Calculated properties

[DFT-r2SCAN] HfZr3O8 (I-42m) (remark: doubtful): reciprocal of the direction-averaged inverse hole effective mass = 1.556 m₀
[PBE+D3(BJ)] SnSeS (P1, triclinic): reciprocal of the direction-averaged inverse hole effective mass = 0.648 m₀
[DFT-PBEsol] SnPb5O8 (P42212, tetragonal) (remark: doubtful): reciprocal of the direction-averaged inverse hole effective mass = 1.168 m₀
[DFT (LDA)] rhombohedral BiI3 (R-3, rhombohedral), sheet, layer count 1: reciprocal of the direction-averaged inverse hole effective mass = 1.291 m₀
[PW91] NiSnBr6 (R3) (remark: doubtful): reciprocal of the direction-averaged inverse hole effective mass = 2.814 m₀
[DFT-PBE] Sc2AlN3 (C2/m, monoclinic): reciprocal of the direction-averaged inverse hole effective mass = 0.418 m₀, VRH shear modulus G = 146.2 GPa, Hill-averaged Young's modulus = 355.2 GPa, Poisson's ratio from the Hill-averaged bulk and shear moduli = 0.214, longitudinal wave speed c_L in a polycrystal = 9.845 km/s
[DFT-PBE] InGaTe5 (I-4, tetragonal): reciprocal of the direction-averaged inverse hole effective mass = 0.465 m₀, ΔH_mix relative to Ga2Te5 (I4/m) and In2Te5 (I4/m) = 4.317 meV/atom
[DFT-PBE] ZrGe2Si3N8 (Pm, monoclinic): reciprocal of the direction-averaged inverse hole effective mass = 1.259 m₀
[DFT-PBE] TiSn3O8 (R-3, rhombohedral) (remark: doubtful): reciprocal of the direction-averaged inverse hole effective mass = 1.473 m₀
[DFT-PBEsol] Sc6Ga2AlInN10 (Amm2) (remark: doubtful: the gap is so narrow that the bands may be inverted): reciprocal of the direction-averaged inverse hole effective mass = 0.492 m₀
[DFT-PBE] HfTiS4 (Pc, monoclinic): reciprocal of the direction-averaged inverse hole effective mass = 0.363 m₀
[r2SCAN+D3(BJ)] SnGeSiN4 (P21/m, monoclinic) (remark: doubtful): reciprocal of the direction-averaged inverse hole effective mass = 1.742 m₀
[r2SCAN+D3(BJ)-ATM] ZrS2 (Pnma, orthorhombic) (remark: doubtful): reciprocal of the direction-averaged inverse hole effective mass = 0.633 m₀
[DFT-r2SCAN] Zr2SnPtS8 (C2/m, monoclinic): reciprocal of the direction-averaged inverse hole effective mass = 0.748 m₀
[DFT-r2SCAN] TiZrSnSiO8 (P-1, triclinic): reciprocal of the direction-averaged inverse hole effective mass = 1.818 m₀
[DFT (LDA)] MoSSe (Pm, monoclinic), sheet, 2-layer: reciprocal of the direction-averaged inverse hole effective mass = 0.881 m₀
[PW91] Hf3ZrSSe7 (Cm) (remark: doubtful: the gap is so narrow that the bands may be inverted): reciprocal of the direction-averaged inverse hole effective mass = 0.295 m₀
[DFT-PBEsol] Zn6As2PBr3 (P1, triclinic): reciprocal of the direction-averaged inverse hole effective mass = 0.444 m₀
[r2SCAN+D3(BJ)] Hf2ZrTiN4Br4 (Fmm2, orthorhombic), sheet, layer count 1: reciprocal of the direction-averaged inverse hole effective mass = 0.398 m₀
[mBJ] MgZnSe2 (P-4m2, tetragonal): reciprocal of the direction-averaged inverse hole effective mass = 0.545 m₀
[r2SCAN+rVV10] alpha-V2O5 (Pmmn), sheet, 1 layer: reciprocal of the direction-averaged inverse hole effective mass = 3.412 m₀
[SCAN] 3R-WS2 (R3m): reciprocal of the direction-averaged inverse hole effective mass = 0.661 m₀; vs measured: WS2 (single-layer 2H, P63/mmc): hole mass = 0.45 m_e (monolayer, doped, 85 K, ARPES)
[DFT-r2SCAN] Mg2SnSiN4 (P21, monoclinic) (remark: doubtful): reciprocal of the direction-averaged inverse hole effective mass = 1.855 m₀
[rVV10] WMoO6 (Pmc21, orthorhombic): reciprocal of the direction-averaged inverse hole effective mass = 1.756 m₀, VRH shear modulus G = 48.54 GPa, Hill-averaged Young's modulus = 116.6 GPa